Simulation summary

ordered In$_{0.75}$Al$_{0.25}$Sb$_{0.25}$As$_{0.75}$ (R3m)
functional: DFT (PBEsol)
remark: without LO-TO splitting
highest phonon wavenumber at q = 0 (without LO–TO splitting): 348 cm-1

Pt$_5$Ta (Cmmm), at 8 GPa
functional: r2SCAN meta-GGA
remark: without LO-TO splitting
highest phonon wavenumber at q = 0 (without LO–TO splitting): 191 cm-1

CuAgO$_2$ (Pmmm)
functional: r2SCAN meta-GGA
remark: without LO-TO splitting
highest phonon wavenumber at q = 0 (without LO–TO splitting): 569 cm-1

La3O4Cl (P4/mmm)
functional: SG4
remark: without LO-TO splitting
highest phonon wavenumber at q = 0 (without LO–TO splitting): 521 cm-1

AlN (P4$_2$/mnm)
functional: r2SCAN meta-GGA
remark: without LO-TO splitting
highest phonon wavenumber at q = 0 (without LO–TO splitting): 835 cm-1
experiment: AlN (F-43m): highest zone-centre phonon 646 cm⁻¹ (film, infrared spectroscopic ellipsometry)

IrPbF$_6$ (R$\bar{3}$)
functional: SevenNet-l3i5 (machine-learned potential)
remark: without LO-TO splitting
highest phonon wavenumber at q = 0 (without LO–TO splitting): 600 cm-1

MgCN$_2$ (R$\bar{3}$m), under +2.25% shear between [11$\bar{2}$0] and [1$\bar{1}$00]
functional: r2SCAN meta-GGA
remark: without LO-TO splitting
highest phonon wavenumber at q = 0 (without LO–TO splitting): 2143 cm-1

ordered MgS$_{0.2}$Te$_{0.8}$ (I$\bar{4}$m2)
functional: DFT (PBEsol)
remark: without LO-TO splitting
highest phonon wavenumber at q = 0 (without LO–TO splitting): 307 cm-1

PdGeS4 (P2/m), at 4 GPa
functional: optPBE-vdW
remark: without LO-TO splitting
highest phonon wavenumber at q = 0 (without LO–TO splitting): 347 cm-1

CsLiMgO2 (C2/m)
functional: HISS
remark: without LO-TO splitting
highest phonon wavenumber at q = 0 (without LO–TO splitting): 588 cm-1

SrCaO4 (P2/c)
functional: SevenNet-0 (machine-learned potential)
remark: without LO-TO splitting
highest phonon wavenumber at q = 0 (without LO–TO splitting): 865 cm-1

NbAlO$_4$ (Pnc2)
functional: r2SCAN+D3(BJ)-ATM
remark: without LO-TO splitting
highest phonon wavenumber at q = 0 (without LO–TO splitting): 888 cm-1